Calculations on BiN₉ in R-3, No. 148 with LDA yield a calculated band gap of 2.78 eV.
Calculations on GeSc2Te4 in I-4m2 with r²SCAN+rVV10 yield a calculated band gap of 0.45 eV.
Calculations on Pb3ZrTiSnO9 in Cm (-1.5% biaxial strain in the (010) plane, other dimensions held) with HSE06 yield a calculated band gap of 3.66 eV.
Calculations on PbBi₂Te₂Se₂ in P2/m, No. 10 with LDA yield a calculated band gap of 0.34 eV.
With HSE06@PBE, we obtain for In₆GaAlN₈ in P3m1, No. 156 a calculated band gap of 1.27 eV.
Calculations on MnFe3B4 in C2/c with HISS yield a calculated band gap of 0.00 eV.
Calculations on SbPTe₂S₄ in P1, No. 1 (on the lattice of AsPTe2S4) with BLYP yield a calculated band gap of 0.74 eV.
With LDA, we obtain for C₈H₂₁NO₄Te in P-1, No. 2 a calculated band gap of 2.75 eV.
With HSE06, we obtain for ZnMn2TiO6 in R3 a calculated band gap of 2.63 eV.
Calculations on SrIn in P6₃/mmc, No. 194 with HSE06 yield a calculated band gap of 0.00 eV.
With HSE06+D3(BJ), we obtain for InGaS3 in Cmc21 (-1% uniaxial strain along [001]) a calculated band gap of 2.88 eV. Experimentally, unstrained InGaS3 (P61) has a band gap of 2.73 eV (imaging spectroscopic ellipsometry).
Calculations on KTlCl₄ in I4₁/a, No. 88 (+4.5% biaxial strain in the (100) plane, other dimensions held) with HSE12 yield a calculated band gap of 4.30 eV.
Calculations on a two-dimensional structure of TiReS₄ with r²SCAN yield a calculated band gap of 0.00 eV.
With TPSSh, we obtain for GaAlB2As4 in Imm2 a calculated band gap of 0.67 eV.
Calculations on Cu₂ZnSnS₄ in I-4, No. 82 (+0.8% biaxial strain in the (110) plane) with HSE06 yield a calculated band gap of 1.47 eV.
With HSE06+D3, we obtain for orthorhombic SiS2 in Ibam a calculated band gap of 4.06 eV.